Computed values

monoclinic Na2CuFeO4 (space group P2/m, monoclinic) by Boltzmann equation in the hybrid HSE06 -> share of the lattice thermal conductivity that is tunnelling between modes at 300 K by the Boltzmann equation in HSE06 3.31 %, mean width of the phonons, as a share of their frequency, in HSE06 at 300 K 1.8 %
TlP5 (space group Pmc21) by Boltzmann equation in the hybrid HSE06 -> share of the lattice thermal conductivity that is tunnelling between modes at 300 K by the Boltzmann equation in HSE06 20.00 %, mean width of the phonons, as a share of their frequency, at 300 K by the Boltzmann equation in HSE06 7.10 %, mean lattice thermal conductivity in HSE06 at 300 K 0.70 W/(m K)
rhombohedral Mg2Al3CrS8 (space group R-3m, rhombohedral) by Boltzmann equation in the hybrid HSE06 -> share of the lattice thermal conductivity that is tunnelling between modes at 300 K by the Boltzmann equation in HSE06 3.40 %, mean width of the phonons, as a share of their frequency, at 300 K by the Boltzmann equation in HSE06 1.04 %
tetragonal CuCd2InS4 (space group I-42m, tetragonal) by Boltzmann equation in the hybrid HSE06 -> share of the lattice thermal conductivity that is tunnelling between modes at 300 K by the Boltzmann equation in HSE06 1.86 %, ratio of the best direction's lattice thermal conductivity to the worst's at 300 K by the Boltzmann equation in HSE06 1.09, lattice thermal conductivity in its worst direction at 300 K by the Boltzmann equation in HSE06 7.63 W/(m K), mean width of the phonons, as a share of their frequency, at 300 K by the Boltzmann equation in HSE06 2.16 %, mean lattice thermal conductivity in HSE06 at 300 K 7.87 W/(m K)
chalcopyrite silver selenogallate by Boltzmann equation in the hybrid HSE06 -> share of the lattice thermal conductivity that is tunnelling between modes at 300 K by the Boltzmann equation in HSE06 9.00 %, ratio of the best direction's lattice thermal conductivity to the worst's at 300 K by the Boltzmann equation in HSE06 1.06, lattice thermal conductivity in its worst direction at 300 K by the Boltzmann equation in HSE06 1.17 W/(m K), mean width of the phonons, as a share of their frequency, at 300 K by the Boltzmann equation in HSE06 4.00 %, mean lattice thermal conductivity at 300 K by the Boltzmann equation in HSE06 1.22 W/(m K), mean lattice thermal conductivity in HSE06 at 300 K in grains of 20 nm 0.580 W/(m K); vs experimental value: thermal conductivity = 1.1 W/(m K) (295 K, earlier value)
orthorhombic BaSi6N8 (space group Imm2, orthorhombic) by Boltzmann equation in the hybrid HSE06 -> share of the lattice thermal conductivity that is tunnelling between modes at 300 K by the Boltzmann equation in HSE06 1.51 %, mean width of the phonons, as a share of their frequency, in HSE06 at 300 K 0.5 %, mean lattice thermal conductivity in HSE06 at 300 K 20.98 W/(m K)
MgMnGe2O6 (space group C2/c) by Boltzmann equation in the hybrid HSE06 -> share of the lattice thermal conductivity that is tunnelling between modes at 300 K by the Boltzmann equation in HSE06 7.22 %, mean width of the phonons, as a share of their frequency, at 300 K by the Boltzmann equation in HSE06 1.75 %
rhombohedral Sn3Te4 (space group R-3m, rhombohedral) by Boltzmann equation in the hybrid HSE06+D3 -> share of the lattice thermal conductivity that is tunnelling between modes at 300 K by the Boltzmann equation in HSE06 4.69 %, mean width of the phonons, as a share of their frequency, at 300 K by the Boltzmann equation in HSE06 1.53 %
monoclinic VOF2 (vanadium(IV) oxyfluoride) (space group Cc, monoclinic) by Boltzmann equation in the hybrid HSE06 -> share of the lattice thermal conductivity that is tunnelling between modes at 300 K by the Boltzmann equation in HSE06 6.08 %, mean width of the phonons, as a share of their frequency, in HSE06 at 300 K 2.4 %
tetragonal Zn2SnGeP4 (space group I-4, tetragonal) by Boltzmann equation in the hybrid HSE06 -> share of the lattice thermal conductivity that is tunnelling between modes at 300 K by the Boltzmann equation in HSE06 0.24 %, ratio of the best direction's lattice thermal conductivity to the worst's at 300 K by the Boltzmann equation in HSE06 1.00, lattice thermal conductivity in its worst direction at 300 K by the Boltzmann equation in HSE06 32.86 W/(m K), mean width of the phonons, as a share of their frequency, at 300 K by the Boltzmann equation in HSE06 0.64 %, mean lattice thermal conductivity in HSE06 at 300 K 32.9 W/(m K)
orthorhombic Sc2GaP (space group Cmcm, orthorhombic) by Boltzmann equation in the hybrid HSE06 -> share of the lattice thermal conductivity that is tunnelling between modes at 300 K by the Boltzmann equation in HSE06 1.00 %, mean width of the phonons, as a share of their frequency, in HSE06 at 300 K 0.7 %
orthorhombic ScAlN2 (space group Pmc2_1, orthorhombic) by Boltzmann equation in the hybrid HSE06 -> share of the lattice thermal conductivity that is tunnelling between modes at 300 K by the Boltzmann equation in HSE06 0.32 %, ratio of the best direction's lattice thermal conductivity to the worst's at 300 K by the Boltzmann equation in HSE06 1.53, lattice thermal conductivity in its worst direction at 300 K by the Boltzmann equation in HSE06 40.23 W/(m K), mean width of the phonons, as a share of their frequency, at 300 K by the Boltzmann equation in HSE06 0.55 %, mean lattice thermal conductivity at 300 K by the Boltzmann equation in HSE06 53.38 W/(m K), mean lattice thermal conductivity in HSE06 at 300 K in grains of 20 nm 14.3 W/(m K)